Calculations on cubic magnesium sulfide (No. 216) with LDA yield a volume of 21.9 Å³/atom. Experimentally, MgS (Fm-3m) has a volume of 17.61 Å³/atom (diffraction).
With rVV10, we obtain for 2H-niobium diselenide (No. 194) a volume of 23.0 Å³/atom. Experimentally, it has a volume of 21.44 Å³/atom (diffraction).
Calculations on orthorhombic SrCaY4Ag4Au2 (No. 44) with r2SCAN yield a density of states within about 0.4 eV of the Fermi level of 0.636 states/eV per atom, a highest zone-centre vibration of the computed cell of 171.8 cm⁻¹ and an energy of mixing from CaY2Ag2Au and SrY2Ag2Au in the I4mm structure of 3.821 meV/atom.
Calculations on cubic CrRu (No. 221) with PBEsol yield a calculated band gap of 0.00 eV.
Calculations on tetragonal TaPt2Ag (No. 139) with HSE06 (remark: without LO-TO splitting) yield a highest zone-center phonon frequency of 191 cm-1.
Calculations on orthorhombic NbMo2Si6 (No. 21) (biaxial ε_∥ = +1%, (001) plane) with SevenNet-0 (machine-learned potential) (remark: without LO-TO splitting) yield a highest zone-center phonon frequency of 384 cm-1.
With PBEsol, we obtain for monoclinic Fe6Co4NiPd (No. 12) a formation energy of 0.05 eV/atom.
With r2SCAN, we obtain for monoclinic strontium aluminate (No. 5) a static dielectric constant of 10.7.
Calculations on AgAuSn8 (C222) with r2SCAN+SOC yield a formation energy of 0.09 eV/atom.
With PBEsol+DMFT, we obtain for CsRhTe2 (R-3m) a largest lasting moment of a d shell in the paramagnet of 0.034 μB and a largest instantaneous moment of a d shell of 1.138 μB.
With MACE-MPA-0 (machine-learned potential), we obtain for rhombohedral YPdGa2 (No. 166) a shear modulus (Hill average) of 35.01 GPa, a Young's modulus (Hill average) of 91.39 GPa, an elastic constant C11 of 158.6 GPa, an elastic constant C12 of 66.34 GPa, an elastic constant C13 of 48.14 GPa and an elastic constant C33 of 93.24 GPa.
With r2SCAN, we obtain for InGaB2N4 (I-42m) (-0.8% biaxial strain in the (110) plane) a strain normal to the (110) plane of 0.445 %.
Calculations on Sc2GeTe (P63/mmc) (+2.4% uniaxial strain along [11-20]) with HSE06 yield a density of states within about 0.2 eV of the Fermi level of 0.113 states/eV per atom, an energy relative to the unstrained cell of 4.125 meV/atom and a uniaxial stress, positive in tension of 2.334 GPa.
With r2SCAN, we obtain for orthorhombic osmium diboride (under an applied pressure of 1.5 GPa) a phonon-limited resistivity at 300 K of 25.4 μΩ cm. In experiments on OsB2 (orthorhombic, Pmmn) at ambient pressure, the resistivity is 36 μΩ cm (ceramic, 300 K, four-probe ac resistivity).
With LDA, we obtain for rhombohedral zinc selenide (No. 160) a volume of 21.8 Å³/atom. Experiment gives ZnSe (F-43m) a volume of 22.55 Å³/atom (diffraction).
With r2SCAN, we obtain for tetragonal CsNa2SbO4 (No. 121) a static dielectric constant of 6.4.
With r2SCAN, we obtain for hexagonal ZrAgAl (No. 187) (+0.75% strain applied along the [0001] axis) a lattice constant a of 4.492 Å, a lattice constant c of 3.210 Å, a density of 6.692 g/cm³, a mean distance to the nearest neighbour of 2.746 Å, a shortest distance from Ag to its first shell of neighbours of 2.594 Å and a longest distance from Ag to its first shell of neighbours of 2.594 Å.
With GFN1-xTB (tight binding), we obtain for trigonal Ga2AlBP4 (No. 156) (+3% (10-10) biaxial strain, out-of-plane dimension fixed) an energy relative to the unstrained cell of 20.45 meV/atom and a mean in-plane stress, positive in tension of 5.158 GPa.
Calculations on AgBaF3 (Pm-3m) with HSE06 yield a calculated smallest direct gap of 3.653 eV.
Calculations on V4S5Te3 (P3m1) with BEEF-vdW yield a volume of 22.1 Å³/atom.
Calculations on orthorhombic BeCd2S2Se (No. 44) with DD-r2SCANH yield a calculated smallest direct gap of 2.787 eV.
Calculations on rhombohedral sodium lutetium sulfide (No. 166) with LDA yield a calculated band gap of 2.07 eV.
With PBEsol, we obtain for orthorhombic In3BP4 (No. 38) a volume of 21.5 Å³/atom.
With PBEsol, we obtain for tetragonal InGa2AsBi2 (No. 119) (remark: without LO-TO splitting) a highest zone-center phonon frequency of 213 cm-1.